As measured, Cs2AgVS4 (Fddd) has a volume of 30.87 Å³/atom (diffraction). With rVV10, we obtain for Cs2AgVS4 in Fddd a V/N of 31 A^3/atom. When CuSbS2 (Pnma) is measured, the smallest direct gap is 1.41 eV (orthorhombic chalcostibite, powder, UV-VIS-NIR diffuse reflectance). With SCAN, we obtain for chalcostibite copper antimony disulphide a calculated smallest direct gap of 0.93 eV. Experimentally, HgCl (I4/mmm) has a highest zone-centre phonon of 270 cm⁻¹ (A1g symmetric Hg-Cl stretch, Raman). With PET-MAD, harmonic, on a structure that the potential relaxed and DFT didn't, we obtain for HgCl in I4/mmm (remark: without LO-TO splitting) a maximum zone-center phonon frequency (no LO-TO splitting) of 268 cm^-1. Measurements on NaIO4 (I41/a) find a static permittivity of 6.3 (scheelite structure, polycrystal, 298 K). With r2SCAN, we obtain for scheelite-type sodium metaperiodate a low-frequency dielectric constant of 8. In the lab, CoPS3 (C2/m) shows an ordered moment of 3.5 μB (monoclinic layered, single crystal, for Co, 10 K, single-crystal neutron diffraction). Calculations on CoPS3 (cobalt thiophosphate) in C2/m with vdW-DF-cx yield a spin moment of cobalt of 0.00 μB. Calculations on MgTe2O5 in Pbcn with PBE yield a formation enthalpy of -1.5 eV per atom. With RPBE, we obtain for brownmillerite-type dicalcium ferrite a calculated smallest direct gap of 0.58 eV. Experimentally, CrPt3 (Pm-3m) has a volume of 14.52 Å³/atom (diffraction). With SCAN, we obtain for L12 CrPt3 in Pm-3m a V/N of 14 A^3/atom. As measured, Ag8SnSe6 (Pmn21) has a volume of 22.80 Å³/atom (diffraction). With AM05, we obtain for Ag8SnSe6 in Pmn21 (remark: it relaxed far from the starting structure) a V/N of 23 A^3/atom. Measurements on CaSi2O5 (C2/c) find a volume of 10.00 Å³/atom (diffraction). With optB88-vdW, we obtain for titanite-type CaSi2O5 a V/N of 10 A^3/atom. Calculations on CsCl-type ammonium chloride in P-43m with PBEsol yield a unit cell dimension a of 3.783 Å. In the lab, Nb2SnC (P63/mmc) shows a bulk modulus of 180 GPa (MAX phase). Calculations on niobium tin carbide MAX phase with r²SCAN, Reuss's bound at 300 K yield a bulk elastic modulus of 163 GPa. Calculations on GaCl3 (gallium chloride) in C2/m with PBE yield a unit cell dimension a of 12.896 Å, a lattice constant b of 7.745 Å, a cell length c of 7.604 Å and a lattice parameter β of 127.43 °. Calculations on HfGeO4 in I41/a with r²SCAN+D3 yield a formation enthalpy of -2.9 eV per atom. Measurements on PdTe2 (P-3m1) find a formation enthalpy of -75.75 kJ/mol (298.15 K, solution calorimetry). Calculations on PdTe2 in P-3m1 with revPBE yield a formation enthalpy of -0.3 eV per atom. Experimentally, LaCuOSe (P4/nmm) has a volume of 18.19 Å³/atom (diffraction). Calculations on LaCuOSe (lanthanum copper oxyselenide) in P4/nmm with PBE+D3 yield a V/N of 18 A^3/atom.